optB88-vdW gives a sheet of As2Sb2STe5 a calculated smallest direct gap of 0.530 eV.
HSE06@PBE gives ZnTe (P6_3mc) (P = 6 GPa) a calculated smallest direct gap of 2.684 eV. In the lab, ZnTe (F-43m) at ambient pressure shows a band gap of 2.39 eV (2 K).
HSE06@PBE predicts that HfSnS3O (Cm) (uniaxial [010] strain of +3.6%) has a calculated smallest direct gap of 1.500 eV.
DFT (PBEsol) predicts that YLu2F9 (P-3m1) (uniaxial [11-20] strain of +3%) (remark: doubtful) has a calculated smallest direct gap of 6.861 eV.
HSE06@PBE gives HfSi5N8 (Pm) a calculated smallest direct gap of 4.358 eV.
DFT (PBEsol) predicts that TiSiC2 (R3m) (+1.6% strain along [0001], no Poisson relaxation) has a calculated smallest direct gap of 1.322 eV.
HSE06@PBE predicts that SnSiO4 (P6_3) has a calculated smallest direct gap of 4.827 eV.
HSE06 hybrid DFT gives CdMgSn2O6 (R3) (+2.4% biaxial strain in the (11-20) plane, other dimensions held) a calculated smallest direct gap of 2.970 eV.